DFT results

1. Fe6GaIn in P4/mmm, in the unit cell of Fe6GaAl: SevenNet-0 (machine-learned potential) Hill shear modulus 58.27 GPa, VRH-averaged elastic modulus E 158.0 GPa, stiffness matrix element C11 214.8 GPa, stiffness matrix element C12 162.0 GPa, stiffness matrix element C13 166.1 GPa, stiffness matrix element C33 227.9 GPa
2. Y2CuZn4Ga3 in P-4m2: r2SCAN volume 18 Å³ per atom
3. Nb2SnVS8 in Pmm2: r²SCAN-L electronic DOS in a window of about ±0.4 eV centered on the Fermi energy 0.354 states/eV per atom, largest local spin magnetic moment μ_spin 1.243 μ_B
4. A7 P in R-3m, -2% (0001) biaxial strain: rev-vdW-DF2 electronic DOS in a window of about ±0.2 eV centered on the Fermi energy 0.176 states/eV per atom, mean Fermi speed 6.926 10⁵ m/s, strain energy per atom 7.594 meV/atom, avg. in-plane stress (+ = tension) -3.796 GPa
5. CsUO3Br in P21/m: SOGGA ⟨ε∞⟩ 3.715, mean long-wavelength refractive index 1.927
6. C4HN5 in P21/c, at 2 GPa: PET-OMAD-S+D3(BJ) (machine-learned potential) volume 11 Å³ per atom [measured: C4HN5 (P21/c) at ambient pressure: volume = 12.72 Å³/atom (200 K, diffraction)]
7. Ta4Co3Ir3Al6 in C2: PBEsol electronic DOS in a window of about ±0.4 eV centered on the Fermi energy 0.805 states/eV per atom, spin polarization near the Fermi level -5.03 %, largest local spin magnetic moment μ_spin 0.756 μ_B, energy relative to the Fmm2 ordering with 75% unlike pairs -1.137 meV/atom
8. AcCd2BiO6 in R3: PBEsol lowest zone-center optical phonon frequency (negative if imaginary) 81.77 cm^-1
9. MgZr6Al in Amm2: r2SCAN volume 22 Å³ per atom
10. Ti6ZnSn in P4/mmm, +0.75% (001) biaxial strain: r2SCAN volume 17 Å³ per atom
11. Ta3MoN2 in P3m1, -1.5% biaxial strain in the (0001) plane: HISS+SOC volume 13 Å³ per atom
12. Pb2Cd3Se3Te2 in R3m: SevenNet-0 (machine-learned potential) (remark: without LO-TO splitting) highest-frequency Γ mode without LO–TO splitting 162 cm^-1